Computed values

Formula & Symmetry & Case & Theory & Theoretical E$_{gap}$ [eV] & lab value \\
\hline
Mg2PN3 & Cmc21 & start: r²SCAN & GW (G0W0@r2SCAN) & 5.82 & band gap 5.3 eV (powder, N K-edge X-ray emission and absorption spectroscopy) \\